Task: estimate the PBE result for Ba2Sn2Hf3ZrO12 (No. 8).
Answer: energy of formation -3.06 eV per atom

Q: What does r2SCAN+D3(BJ) give for an ultrathin sheet of Bi3SbTe6 (No. 8) (1 layer)?
A: The energy of formation is -0.17 eV per atom.

Task: estimate the PBE+D4 result for CsRbGa2S4 (No. 5) (remark: doubtful: it includes the strain energy of another functional's geometry).
Answer: energy of formation -1.11 eV per atom

When BaTe (Fm-3m) is measured, the formation enthalpy is -64.4 kcal/mol (298 K).
Q: What does PET-OMAD-S+D3(BJ) (machine-learned potential) give for NaCl-type BaTe?
A: The energy of formation is -1.75 eV per atom.

Q: What does PBE give for PdNiSi2 (No. 31)?
A: The energy of formation is -0.47 eV per atom.

As measured, BiSeI (Pnma) has a formation enthalpy of -102.4 kJ/mol, or -0.3538 eV/atom (powder, 298 K, EMF with an ionic-liquid electrolyte).
Q: What does PBEsol give for BiSeI (No. 62)?
A: The energy of formation is -0.53 eV per atom.

Task: estimate the PET-OMat-S (machine-learned potential) result for Sn3SiC4 (P-43m).
Answer: energy of formation 0.56 eV per atom

Task: estimate the revPBE result for Si2GeSn (No. 160) (remark: doubtful: it includes the strain energy of another functional's geometry).
Answer: energy of formation 0.13 eV per atom